C7H8N2O (P21): theory against experiment

Volume
- measured: 9.45 Å³/atom (100 K, diffraction)
- calculated, r²SCAN+rVV10: 8.93 Å³/atom